When Ag6Mo10O33 [P-1] is calculated with r2SCAN+rVV10, the atomic volume is 13 Å³ per atom. As measured, it has a volume of 13.71 Å³/atom (diffraction).